1. Ba2LaAg5S6 in C2/m: r²SCAN shear modulus 23 GPa, Young's modulus 60 GPa
2. BaAg2O2 in I41/amd: r²SCAN theoretical least direct gap 2.17 eV
3. TaNi4Al3 in Im-3m, (110) facet, spin-paired calculation: r²SCAN surface energy 1.75 J/m2
4. Cu2InBS4 in I-4: r²SCAN lattice thermal conductivity in its best direction at 300 K by the Boltzmann equation in r2SCAN 4.37 W/(m K)
5. CuNbO3F in P-1: r2SCAN+U+rVV10 energy of formation -2.35 eV/atom
6. ordered Mg0.2Zn0.8Te in P3m1: HSE06 theoretical least direct gap 2.23 eV
7. LiNi9O10 in P-1: r²SCAN largest atomic moment 1.59 μB, magnetisation 0.07 T, size of the spin polarisation at Fermi level 99 %, lead of parallel spins over the best other order -107 meV per magnetic atom
8. ilmenite cadmium titanate in R-3: HSE06 (remark: without LO-TO splitting) top optical phonon 704 cm-1; vs expt.: highest zone-centre phonon = 694 cm⁻¹ (powder, Raman spectroscopy)
9. C54 TiSi2 in Fddd, spin-orbit: if heavy: anisotropic Eliashberg theory in r2SCAN superconducting temperature by anisotropic Eliashberg theory in r2SCAN, with any correction for spin-orbit coupling 0.0 K
10. Y4Pd2InGe4 in C2/m, (11-2) facet: r²SCAN surface energy 1.16 J/m2
11. MgCd2Te3 in Imm2, (100) facet: r2SCAN+rVV10 surface energy 0.41 J/m2
12. Mg2Si2As3P in C2: HSEsol net moment 0.00 μB/atom